First-principles data

Task: estimate the HSE06 result for Bi2Ti4O11 (C2/m).
Answer: calculated bandgap energy 3.57 eV
When Bi2Ti4O11 (monoclinic, C2/c) is measured, the optical gap is 3.24 eV (powder, UV-Vis diffuse reflectance).

Task: estimate the HSE06 result for Na2In2SiGe3O12 (P1).
Answer: calculated bandgap energy 4.63 eV

Task: estimate the r2SCAN+D3(BJ) result for Ga3Al2P3Sb2 (Imm2, no. 44) (-3% biaxial (001) strain at constant perpendicular cell length).
Answer: calculated bandgap energy 0.30 eV

Q: What does rVV10 give for P4Te3 (R-3m, no. 166) (P = 1.5 GPa)?
A: The calculated bandgap energy is 0.00 eV.

Q: What does HSE06 give for intermetallic WPt2Cu (P4/mmm, no. 123) (-0.75% (100) biaxial strain)?
A: The calculated bandgap energy is 0.00 eV.

Q: What does LDA give for Ga4Al3PAs6 (R3m, no. 160) (-3% strain applied along the [0001] axis)?
A: The calculated bandgap energy is 0.61 eV.

Q: What does LAK give for Ba2LaFeO6 (barium lanthanum iron oxide) (Fm-3m, no. 225) (remark: not the ground state)?
A: The calculated bandgap energy is 1.07 eV.

Task: estimate the B1WC result for CuGa3As2Te2 (P-4m2, no. 115).
Answer: calculated bandgap energy 0.94 eV

Task: estimate the LAK result for beta-ZrSi (Cmcm) (+1% biaxial strain in the (010) plane).
Answer: calculated bandgap energy 0.00 eV
Experimentally, unstrained ZrSi (B27, Pnma) has a band gap of 0 eV (metallic, no gap).

Task: estimate the HSE06 result for magnesium boron nitride (P4/mmm, no. 123) (+3% (001) biaxial strain).
Answer: calculated bandgap energy 0.94 eV

Task: estimate the GW (G0W0@HSE06) result for In2GaP2Sb (I-4m2).
Answer: calculated bandgap energy 0.93 eV

Q: What does vdW-DF-C09 give for Mg5Se2Te3 (I-4m2, no. 119)?
A: The calculated bandgap energy is 2.26 eV.

Task: estimate the M05-2X result for CdP2 (Pna21) (-1.2% biaxial strain in the (001) plane).
Answer: calculated bandgap energy 4.00 eV
Measurements on unstrained CdP2 (P43212) find a band gap of 2.02 eV (single crystal, 293 K).

Task: estimate the HSE06 result for intermetallic Zr4NiCu (Cmmm, no. 65) (lattice parameters set to Zr4PdCu values).
Answer: calculated bandgap energy 0.00 eV

Q: What does HSE06 give for Hf3ZrNb2N6 (P-6m2)?
A: The calculated bandgap energy is 0.00 eV.

Q: What does rev-vdW-DF2 give for silver aluminum telluride (I-42d, no. 122)?
A: The calculated bandgap energy is 1.09 eV.
Experiment gives it a band gap of 2.3 eV.